Simulation summary

r²SCAN+rVV10 run on defect chalcopyrite cadmium indium selenide in I4̄ finished: minimum optical phonon frequency at q = 0 = 58 1/cm, frequency of the highest phonon mode = 232 1/cm
vdW-DF3-opt2 run on BrIZr in Pnma finished: volume = 28 Å³ per atom
DFT-r2SCAN run on Th3Al2C4 in P2/m finished: signed spin polarisation of the current (majority +, minority −) = 0.0 %, lowest plasma frequency ωp along any direction = 2.25 eV, largest plasma energy ħω_p along any direction = 3.10 eV, ρλ figure of merit = 34.5 10⁻¹⁶ Ω m², ρ0λ along the optimal transport axis = 22.8 10⁻¹⁶ Ω m², ρ × λ (worst-case axis) = 50.3 10⁻¹⁶ Ω m²
DFT-r2SCAN run on O₆Sc₂W in Pnma finished: volume = 12 Å³ per atom
r²SCAN+rVV10 run on C₃Sc₃Zr in Amm2 finished: signed spin polarisation of the current (majority +, minority −) = 24 %, rms group velocity of electrons at the Fermi energy = 3.48 10⁵ m/s, lowest plasma frequency ωp along any direction = 1.36 eV, ρλ figure of merit = 44.0 10⁻¹⁶ Ω m², ρ0λ along the optimal transport axis = 35.2 10⁻¹⁶ Ω m², ρ × λ (worst-case axis) = 70.9 10⁻¹⁶ Ω m²
DFT-r2SCAN run on La₄N₂O₂Se in R3m, temperature: 300 finished: r2SCAN-BTE phonon thermal conductivity at 300 K, maximised over all directions = 4.78 W/(m K), lowest directional κL at 300 K (r2SCAN, phonon BTE) = 3.58 W/(m K), ratio of κL in the most conductive direction to that in the least conductive at 300 K (Boltzmann transport, r²SCAN) = 1.34, average LTC at 300 K excluding isotope scattering, from r2SCAN Boltzmann transport calculations = 4.40 W/(m K), mean relative phonon linewidth at 300 K (BTE, r2SCAN) = 2.9 %, fractional contribution of intermode tunnelling to κph at T = 300 K from the phonon Boltzmann equation in r2SCAN = 7 %
r²SCAN+rVV10 run on defect chalcopyrite Al₂CdTe₄ finished: static dielectric constant ε0 = 10
DFT-r2SCAN run on H₂Pd₃Sc in I4/mmm finished: net magnetization = 0.0 μB per atom
r²SCAN+rVV10 run on CaK₂SiTe₄ in I4̄2m finished: volume = 34 Å³ per atom
r²SCAN+rVV10 run on Cs₂I₆SbTl in R3̄ finished: hole effective mass in the heaviest direction = 0.26 m_e, splitting between the top two valence bands at the VBM = 1.31 eV, smallest splitting between the lowest and next conduction bands near the conduction band minimum = 0.00 eV, minimum splitting between the top two valence bands near the VBM = 1.20 eV, larger of the average electron and hole effective masses = 0.37 m_e
DFT-PBEsol run on H₃Hf₅ in R3̄m finished: ρ_calc = 12.94 g/cm³, density of states at the Fermi energy = 0.47 per eV per atom
DD-r²SCANH with spin-orbit coupling run on Na3AlAs2 in Ibam finished: energy by which the lowest direct gap exceeds the band gap with the DD-r2SCANH functional = 0.07 eV
DFT-r2SCAN run on BaF₄Hg in R3̄m finished: net magnetization = 0.0 μB per atom
DFT-r2SCAN run on AuBaBiLiP in P4/nmm finished: room-temperature resistivity = 40 μΩ·cm
DFT-r2SCAN run on Li3P in Fm-3m finished: ρ_calc = 1.65 g/cm³, ΔE vs. competing phases = 38 meV per atom, energy of cohesion = 2.79 eV atom⁻¹; vs measured: Li3P (hexagonal, P63/mmc): density 1.43 g/cm³
DFT-PBE run on B₂HLi₃ in Cmcm finished: formation energy = -0.1 eV atom⁻¹
DFT-PBEsol run on CaLi₂Pd₂ in I4/mmm, wavelength: 633, thickness: 10 finished: minimum ħω_p over polarizations = 3.82 eV, reflectivity at 633 nm = 64 %, plasmonic quality factor −ε1/ε2 at 633 nm = 0.69, lightness L* = 80, a* (+ red, − green) = 3, CIELAB yellow-blue coordinate b* = 8
rev-vdW-DF2 run on Cu3AlO2 in P-3m1 finished: ρ_calc = 6.38 g/cm³, ΔE vs. competing phases = 97 meV per atom, density of states at the Fermi energy = 0.19 per eV per atom
DFT-r2SCAN run on CaSn in Cmcm finished: transparency bandwidth above the lowest plasmon energy = 0.00 eV, width of the energy window where the principal components of Re ε differ in sign = 0.02 eV, CIELAB chroma = 1, lightness L* = 74, a* (+ red, − green) = 0.00, CIELAB yellow-blue coordinate b* = 0.00
r²SCAN, of the electrons alone, at long wavelengths run on PbSiTe3 in Cmc21 finished: birefringence = 0.534, refractive index (RI) = 3.173
DFT-r2SCAN run on As₂BaCdMg in P3m1 finished: ρ_calc = 5.15 g/cm³, ΔE vs. competing phases = -6 meV per atom, energy of cohesion = 3.10 eV atom⁻¹
DFT-r2SCAN run on Li₅P₃Zn₂ in P3m1 finished: volume = 15 Å³ per atom
DFT-PBE run on Sc3Zr3CuPb2 in P-62m finished: site magnetic moment (max.) = 0.03 μB, saturation magnetization = 0.02 T, magnitude of the spin polarisation P at the Fermi energy = 1 %
DFT-PBEsol run on Nb2BAs in P63/mmc finished: volume = 15 Å³ per atom
DFT-r2SCAN run on HfTiO4 in Pca21 finished: elastic shear modulus = 75 GPa, elastic modulus = 195 GPa
DFT-r2SCAN run on In₂Sr in P6₃/mmc finished: formation energy = -0.6 eV atom⁻¹
r²SCAN+rVV10 run on TlI in Fm-3m finished: electron density-of-states effective mass = 0.77 m_e, smallest principal value of the conduction-band effective mass tensor = 0.31 m_e, effective electron mass mn* in the direction of largest mass = 0.31 m_e, energy of the next band above the CBM at the same k-point, relative to the CBM = 1.36 eV, valence-band DOS effective mass = 0.98 m_e, hole effective mass in the lightest direction = 0.39 m_e
DFT-r2SCAN run on smirnite (Bi₂O₅Te) finished: ε∞ = 5.02, minimum optical phonon frequency at q = 0 = 29 1/cm, frequency of the highest optical mode at the Γ point (LO–TO splitting included) = 767 1/cm, minimum principal static dielectric constant εs,min = 15.88
r²SCAN+D4 run on Nb₂O₇Te in C2 finished: net magnetization = 0.0 μB per atom
r²SCAN+rVV10 run on CCl₂Nb₂ in R3̄m finished: area-normalized exfoliation energy = 18.9 meV/Å²
DFT-r2SCAN run on TiPN3 in Cc finished: maximum electromechanical coupling coefficient k_t² = 1.3 %, maximum longitudinal piezoelectric coefficient d33 = 4.5 pC/N, piezoelectric coefficient e33 along the direction of its maximum = 0.53 C/m², largest transverse piezoelectric stress coefficient e31,f of a film clamped in plane = 1.07 C/m², g33,max = 37.5 mV m/N, maximum piezoelectric energy-harvesting FOM (e31,f)²/(ε_0ε_r) = 10.0 GPa
PBE0 run on BP in R3m finished: computed direct band gap = 4.55 eV, ρ_calc = 3.00 g/cm³; vs measured: BP (F-43m): smallest direct gap 4.25 eV (film, photo- and electroreflectance), density 2.9 g/cm³